Calculations on Bi2Sb2Se3Te3 in #6 with PET-OMat-S+D3(BJ) (machine-learned potential) (remark: without LO-TO splitting) yield a highest optical phonon frequency at Γ of 171 cm^-1.
Calculations on In2AlN2P in #8 with SevenNet-0+D3(BJ) (machine-learned potential) yield a formation enthalpy of -0.23 eV per atom.
Calculations on a sheet of ScNbP2Br2 in #6 (3L) with LDA (remark: doubtful) yield a valence band maximum below the vacuum level of 5.82 eV.
Calculations on Ga2PBi(11-20) in #160 (film 8.4 angstroms in thickness) with PBE yield a valence band maximum below the vacuum level of 4.47 eV.
Calculations on a neutral missing S atom (site 1 of 3) in Bi2Sb2S3Te3 in #8 (30 atoms/cell) with HSE06@PBE yield a computed largest gap near E_F of 0.292 eV and a computed gap between the highest occupied and lowest unoccupied levels of 0.292 eV.
Calculations on a neutral Si vacancy (site 8 of 10) in SnGeSi10 in Cm (36-atom cell) with PBEsol yield an average displacement of first-nearest-neighbor atoms away from the defect site of -0.166 Å and a largest atomic shift in the host crystal of 0.374 Å.
Calculations on the (010) surface of GaAl2P2As in Imm2 (5.9 Å film) with PBE+D3(BJ) yield a valence band maximum below the vacuum level of 5.17 eV.
Calculations on a (10-10) film of TaMoN2 (about 8 Å thick) with r2SCAN yield a work function of 4.38 eV.
With PBEsol, we obtain for K2Be2AsP(11-20) in #187 (film 7.6 angstroms in thickness) an average nearest-neighbor distance of 2.407 Å, a vertical distance between the film's topmost and bottommost nuclei of 6.640 Å and a shortest interatomic contact of 1.980 Å.
Calculations on the (110) facet of AlAs (aluminum arsenide) (film 10.0 angstroms in thickness) with PBE (remark: doubtful: it includes the strain energy of another functional's geometry) yield a surface formation energy of 0.76 J m⁻².
With r2SCAN, we obtain for a neutral Si-on-Ru antisite defect in B20 ruthenium monosilicide (supercell of 32 atoms, under silicon-rich conditions) (remark: doubtful: it includes the strain energy of another functional's geometry) an energy of formation of 1.15 eV.
With PBE, we obtain for a neutral missing Al atom in Ga2AlP2As in #156 (24-atom supercell, elemental reference states) (remark: doubtful: it includes the strain energy of another functional's geometry) an energy of formation of 3.07 eV.
Calculations on In substituting for Si (next to 4 Si) in Si5C3 in P-43m (1 in 20) with r2SCAN yield a cell length a of 4.669 Å, a mean distance between the dopant and its 4 nearest neighbours of 2.373 Å and a per-atom volume change ΔV/V_0 of 1.583 %.
Calculations on BiSbBr6 in #5 with r²SCAN+D3(BJ) yield a computed energy band gap of 2.57 eV.
With PBE, we obtain for Ga2PN in #115 (remark: doubtful: it includes the strain energy of another functional's geometry) an energy of mixing ΔE_mix (reference states: GaP and GaN, both in space group F-43m) of 216.5 meV atom⁻¹.
With PBEsol, we obtain for FeSe2 (iron diselenide) in #205 (remark: doubtful) an electronic density of states near the Fermi level (within about 0.4 eV) of 0.177 states/eV per atom.
With PBEsol, we obtain for a neutral Sb-on-In antisite defect in InBNSb in #160 (28 atoms/cell) an electronic density of states near the Fermi level (within about 0.4 eV) of 0.184 states/eV per atom.
Calculations on LaFePtSi2(100) in #119 (film 4.1 angstroms in thickness) with PBE (remark: doubtful) yield a surface formation energy of 1.56 J m⁻².
Calculations on a Ta atom occupying a Nb lattice site in LuNbSe4 in #187 (-1% (0001) epitaxial strain, dopant fraction 1/4) with PBE+D3(BJ) yield a substitution energy E_sub of 0.09 eV.
Calculations on galena (PbS) in Fm-3m with PBE yield a formation enthalpy of -0.56 eV per atom. Experimentally, PbS (Fm-3m) has a formation enthalpy of -98.3 kJ/mol (galena, 298.15 K).
With r2SCAN, we obtain for cubic boron arsenide a longitudinal sound velocity v_l (polycrystalline) of 7.906 km/s, an aggregate shear-wave velocity V_S of 5.134 km/s and a Debye temperature (elastic) of 700.4 K. Experiment gives it a Debye temperature of 668 K (single crystal, calorimetric, low-temperature heat capacity).
With PET-MAD-S 1.6 (machine-learned potential), we obtain for a Cd atom occupying a Ga lattice site in ordered Ga0.5Al0.5Sb in #160 (1/7 substitution) a substitution energy E_sub of 0.45 eV.
With PBE+D3(BJ), we obtain for ordered W0.5Mo0.5O2 in #187 a cell length a of 2.817 Å and a lattice parameter c of 10.00 Å.
With PBE, we obtain for a P atom occupying a Se lattice site (next to 1 Cd and 3 Mg) in ordered Mg0.5Cd0.5Se in #156 (doped with 5.56% phosphorus) a cell length a of 4.306 Å, a lattice parameter c of 7.028 Å, a mean distance between the dopant and its 4 nearest neighbours of 2.515 Å and a per-atom volume change ΔV/V_0 of -0.488 %.